Simulation summary

With isotropic Eliashberg theory in PBEsol, we obtain for SrPt2 (Fd-3m) a superconducting Tc within the isotropic approximation to Eliashberg theory of 0.9 K. As measured, it has a superconducting temperature of 0.7 K (C15).

With DFT (r2SCAN), we obtain for orthorhombic Cs1 F3 H2 (No. 44) a magnetization M of 0.00 Bohr magnetons per atom.

Calculations on tetragonal F4 Ni1 (No. 109) with r2SCAN+U yield a shear modulus of 29 GPa and an E-modulus of 74 GPa.

With DFT (r2SCAN), we obtain for tetragonal Ag1 Al2 Ir3 Zn2 (No. 123) a mean atomic volume of 14.0 Å³/atom.

Calculations on CrP (Pnma) with DFT (r2SCAN) yield a magnetization M of 0.00 Bohr magnetons per atom.

With DFT (r2SCAN), we obtain for hexagonal K1 S6 Ta3 (No. 189) a minimum plasma frequency over polarization directions of 0.20 eV, a fraction of incident solar radiation absorbed by a flat surface of 73 %, a −ε1/ε2 at 633 nm of 0.00, a reflectivity at 633 nm of 21 % and a luminous transmittance in daylight (10 nm film) of 79 %.

With DFT (r2SCAN), we obtain for monoclinic Ge1 O3 Sn1 (No. 12) a mean atomic volume of 16.5 Å³/atom.

Calculations on hexagonal Bi1 C1 Lu2 (No. 194) with r2SCAN+rVV10 yield a largest plasma energy ħω_p along any direction of 5.39 eV and a plasma frequency anisotropy (ωp,max − ωp,min) of 4.15 eV.

With a learned potential, at 300 K with vibrations, on a structure that the potential relaxed and DFT didn't, we obtain for triclinic Li4 Mo1 O5 (No. 2) a MLIP atomic volume at 300 K with phonon contributions of 8.93 Å³/atom. Measurements on it find a volume of 8.91 Å³/atom (diffraction).

Calculations on trigonal Au2 P4 Sr3 Zn2 (No. 164) with r2SCAN+rVV10 yield a width of the hyperbolic energy window of 0.00 eV, a CIELAB chroma C*ab of 3, a color coordinate L* of 69, a color coordinate a* of -1, a CIELAB b* of -2 and a fraction of incident solar radiation absorbed by a flat surface of 66 %.

With r2SCAN, harmonic, we obtain for hexagonal As1 Nb3 Te3 (No. 176) an upper bound over lower bound of the lowest forbidden phonon frequency range (DFT-r2SCAN, 1 if there is none) of 1.03, an ω_max (r2SCAN) of 261 cm⁻¹, a r2SCAN frequency of the lowest optical mode at Γ (negative values denote imaginary frequencies) of 56 cm⁻¹, an average vibrational frequency of Te (r2SCAN) of 128 cm⁻¹, a r2SCAN rms vibrational amplitude of Te per Cartesian direction at 298 K of 0.077 angstrom and a r2SCAN rms vibrational amplitude of Te per Cartesian direction at 0 K of 0.0349 angstrom.

Calculations on orthorhombic B2 Ge2 O8 Sr1 (No. 62) with r2SCAN, averaged at 300 K yield an avg. mh* of 19.12 m₀.